We ran r2SCAN on akimotoite (MgSiO3) [R-3] and found that its cell volume per atom is 8.7 Å³/atom. In experiments on it, the volume is 8.75 Å³/atom (diffraction).
When Mg4Mo3WN8 [Imm2] is calculated with MGGAC, the electron band mass is 0.62 m_0.
When AsBiIn2 [P-4m2] is calculated with SevenNet-0+D3(BJ) (machine-learned potential), the elastic modulus C44 is 9.85 GPa, the Hill-averaged Poisson ratio is 0.400, the speed of sound (longitudinal, polycrystalline) is 2.894 km/s, the vt (polycrystal) is 1.184 km/s and the Debye temperature (elastic) is 124.1 K.
We ran PBEsol on Pd3PtCu4 [P4/mmm] (P4/mmm order with 33% unlike pairs) and found that its average DOS within approximately ±0.4 eV of the Fermi level is 1.127 states/eV per atom and its total energy with respect to the Im-3m-ordered phase is 4.339 meV/atom.
We ran RS-DDH on O4Pb2Ti [I4/mmm] (at 3 GPa) and found that its calculated band gap is 2.27 eV.
When C3Ga2V5 [R-3m] is calculated with SG4, the cell volume per atom is 11.0 Å³/atom.
When lead(II) titanate [Amm2] is calculated with MACE-MPA-0 (machine-learned potential), the cell volume per atom is 13.1 Å³/atom. Measurements on PbTiO3 (P4mm) find a volume of 12.62 Å³/atom (298 K, diffraction).
When CSi4Sn [P3m1] is calculated with r2SCAN (remark: doubtful: it includes the strain energy of another functional's geometry), the heat of formation is 0.31 eV/atom.